Calculated properties

Measurements on Cr2MnO4 (Fd-3m) find a volume of 10.72 Å³/atom (diffraction). When Cr2MnO4 (F-43m) is calculated with GGA-PBEsol, the cell volume per atom is 10 Å^3/atom.
When HfWCSi (R3m) is calculated with GGA-PBEsol, the E_f is -0.4 eV/atom.
We ran MACE-MPA-0+D3(BJ) (machine-learned potential) on Na2ZnPbO4 (C2221) and found that its bulk modulus B is 59 GPa.
We ran PET-OMAD-S (machine-learned potential) on CSi3 (P-4m2) and found that its cell volume per atom is 15 Å^3/atom.
When ordered Sn0.25Ge0.375Si0.375 (Cm) is calculated with r²SCAN, the D(E) averaged from about 0.2 eV below to about 0.2 eV above EF is 0.019 states/eV per atom.
When zinc blende Si0.5Ge0.5 is calculated with GGA-PBE, the ΔE (vs. Cm phase) is 8.36 meV/atom.
We ran PBE+D3(BJ) on ReMoS4 (Pmma) (at 2 GPa) and found that its computed band-gap energy is 0.0 eV.
We ran GGA-PBE on Nb4CN2 (I4/mmm) (-1.5% biaxial strain in the (001) plane) and found that its computed band-gap energy is 0.0 eV.
We ran rev-vdW-DF2 on PbBeF4 (Pnma) (at 2 GPa) (remark: doubtful) and found that its harmonic mean of the directional hole effective masses is 4.675 mₑ.
When Ga3AlAs4 (Pmm2) (+2% biaxial strain in the (100) plane) is calculated with PET-OMAD-S (machine-learned potential), the cell volume per atom is 23 Å^3/atom.
We ran MACE-MPA-0 (machine-learned potential) on Cu3In5Al (P3m1) and found that its bulk modulus B is 57 GPa.
We ran GGA-PBEsol on La2FeAlO6 (R-3) (+3% biaxial strain in the (0001) plane) and found that its strain along the (0001) plane normal is -2.100 %.
When BaSb2 (P6/mmm) is calculated with LAK, the D(E) averaged from about 0.2 eV below to about 0.2 eV above EF is 0.613 states/eV per atom and the average Fermi velocity is 5.145 10⁵ m/s.
We ran r²SCAN on B3 BeS (+1.5% uniaxial strain along [001]) and found that its cell volume per atom is 15 Å^3/atom.
We ran MACE-MPA-0 (machine-learned potential) on CrNb3N4 (C2/m) (remark: not the ground state) and found that its E_f is -0.8 eV/atom.
When TiWCN (P-3m1) (-0.75% biaxial strain in the (0001) plane) is calculated with WC (remark: doubtful: it includes the strain energy of another functional's geometry), the energy relative to the unstrained structure is 3.490 meV/atom.